Calculated properties

V2CrMo3Mn6 (I4mm) (at 6 GPa) was studied in MGGAC, where its density of electronic states g(E) within roughly 0.4 eV on either side of the Fermi level equals 0.900 states/eV per atom.
Within GGA-PBEsol, TiWCo$_{9}$Cu (R3m, #160) is found to have a density of electronic states g(E) within roughly 0.4 eV on either side of the Fermi level of 1.095 states/eV per atom, a spin polarization near the Fermi level of -45.88 %, a G$_{VRH}$ of 102.5 GPa, a Hill-averaged Young's modulus of 269.5 GPa, an elastic stiffness coefficient c$_{11}$ of 395.7 GPa and an elastic stiffness coefficient c$_{12}$ of 191.4 GPa.
Within rMS-RPBEl, HfZr5C6 (C2/m) is found to have a density of electronic states g(E) within roughly 0.4 eV on either side of the Fermi level of 0.149 states/eV per atom.
Within HISS, Mn$_{4}$Co$_{8}$ZnIn$_{3}$ (Pm-3m, #221) (biaxially strained by +1% in the (110) plane) is found to have a density of electronic states g(E) within roughly 0.4 eV on either side of the Fermi level of 0.248 states/eV per atom, a spin polarization near the Fermi level of -15.17 % and a max. atomic spin moment m$_{s}$ of 4.106 Bohr magnetons.
Zn2SnPbAs2Sb2 (Fmm2) was studied in GGA-PBEsol, where its density of electronic states g(E) within roughly 0.4 eV on either side of the Fermi level equals 0.175 states/eV per atom and its ΔE relative to the C2 configuration equals 0.475 meV per atom.
Zr3TiCo4Ge4 (Pm) (+0.8% uniaxial strain along [100]) was studied in r²SCAN, where its density of electronic states g(E) within roughly 0.4 eV on either side of the Fermi level equals 0.682 states/eV per atom, its E$_{strain}$ equals 0.563 meV per atom and its uniaxial stress σ (positive in tension) equals 1.661 GPa.
Within GGA-PBEsol, BaGd$_{2}$Se$_{3}$ (C2/m, #12) is found to have a density of electronic states g(E) within roughly 0.4 eV on either side of the Fermi level of 1.714 states/eV per atom and a max. atomic spin moment m$_{s}$ of 6.894 Bohr magnetons.
Within BEEF-vdW, Co8Pd3 (C2/m) is found to have a density of electronic states g(E) within roughly 0.4 eV on either side of the Fermi level of 1.016 states/eV per atom, a spin polarization near the Fermi level of -72.82 % and a max. atomic spin moment m$_{s}$ of 1.774 Bohr magnetons.
Zr$_{3}$NbAl$_{2}$C$_{2}$ (P3m1, #156) was studied in WC, where its density of electronic states g(E) within roughly 0.4 eV on either side of the Fermi level equals 0.403 states/eV per atom.
Within PBEsol+D3, C$_{10}$H$_{4}$Bi$_{2}$S$_{2}$ (P2$_{1}$/c, #14) is found to have a density of electronic states g(E) within roughly 0.4 eV on either side of the Fermi level of 0.102 states/eV per atom.
marcasite rhodium pernitride was studied in LAK, where its density of electronic states g(E) within roughly 0.4 eV on either side of the Fermi level equals 0.456 states/eV per atom.
Within EV93, SrRuCoO$_{6}$ (P-31m, #162) is found to have a density of electronic states g(E) within roughly 0.4 eV on either side of the Fermi level of 0.545 states/eV per atom, a spin polarization near the Fermi level of -35.57 % and a max. atomic spin moment m$_{s}$ of 1.123 Bohr magnetons.
Within GGA-PBEsol, Fe$_{3}$N$_{2}$ (I4/mmm, #139) (non-spin-polarized) is found to have a density of electronic states g(E) within roughly 0.4 eV on either side of the Fermi level of 1.551 states/eV per atom and an energy relative to the ferromagnetically initialized state of 175.1 meV per Fe atom.
When PtMn (P4/mmm) is measured, the ordered moment is 4.3 μB (tetragonal, for Mn, 290 K). PtMn (P4/mmm, #123) was studied in AM05 (remark: doubtful: the run may have ended in a false, metastable or unconverged electronic or spin state), where its density of electronic states g(E) within roughly 0.4 eV on either side of the Fermi level equals 0.644 states/eV per atom and its max. atomic spin moment m$_{s}$ equals 3.410 Bohr magnetons.
HfTa2Co3Zn6 (Cmm2) was studied in r²SCAN, where its density of electronic states g(E) within roughly 0.4 eV on either side of the Fermi level equals 0.573 states/eV per atom.
Within GGA-PBEsol, Cd$_{3}$Y$_{4}$Fe$_{2}$ (P2/m, #10) ((010)-layered antiferromagnetic order) is found to have a density of electronic states g(E) within roughly 0.4 eV on either side of the Fermi level of 0.954 states/eV per atom and a max. atomic spin moment m$_{s}$ of 1.064 Bohr magnetons.
When ZnV2O4 (I41/amd) at ambient pressure is measured, the ordered moment is 0.65 μB (for V, 1.8 K, neutron powder diffraction). Within BEEF-vdW, tetragonal ZnV$_{2}$O$_{4}$ (at p = 4 GPa) is found to have a density of electronic states g(E) within roughly 0.4 eV on either side of the Fermi level of 0.575 states/eV per atom and a max. atomic spin moment m$_{s}$ of 1.601 Bohr magnetons.
Pt4NiAg (P4/mmm) (spins alternating (100) planes) was studied in r²SCAN, where its density of electronic states g(E) within roughly 0.4 eV on either side of the Fermi level equals 0.948 states/eV per atom, its max. atomic spin moment m$_{s}$ equals 0.997 Bohr magnetons and its E − E(FM start) equals 79.70 meV per Ni atom.
YNiSe$_{3}$ (Pnma, #62) was studied in GGA-PBEsol, where its density of electronic states g(E) within roughly 0.4 eV on either side of the Fermi level equals 0.397 states/eV per atom.
Within r²SCAN, La$_{2}$YNi$_{9}$ (R-3m, #166) (under +1.12% shear between [0001] and [1-100]) is found to have a density of electronic states g(E) within roughly 0.4 eV on either side of the Fermi level of 0.927 states/eV per atom, an E$_{strain}$ of 0.254 meV per atom and a shear stress τ of 0.493 GPa.
Within GGA-PBEsol, Zr$_{2}$Ni$_{12}$Si$_{7}$ (P-3, #147) (biaxially strained by -1.2% in the (11-20) plane) is found to have a density of electronic states g(E) within roughly 0.4 eV on either side of the Fermi level of 0.517 states/eV per atom, an E$_{strain}$ of 3.265 meV per atom and a mean in-plane normal stress in the tension-positive convention of -3.535 GPa.
Y$_{3}$MnAl$_{3}$SiGe (P-6, #174) (non-spin-polarized) was studied in WC, where its density of electronic states g(E) within roughly 0.4 eV on either side of the Fermi level equals 0.759 states/eV per atom.
Within MS-PBEl, ZrNb$_{3}$Se$_{8}$ (R-3m, #166) (biaxially strained by -2.4% in the (0001) plane) is found to have a density of electronic states g(E) within roughly 0.4 eV on either side of the Fermi level of 0.483 states/eV per atom.
Within OFR2, Ga$_{8}$As$_{3}$Sb$_{5}$ (R3m, #160) (lattice parameters set to In$_{8}$As$_{3}$Sb$_{5}$ values) is found to have a density of electronic states g(E) within roughly 0.4 eV on either side of the Fermi level of 0.108 states/eV per atom.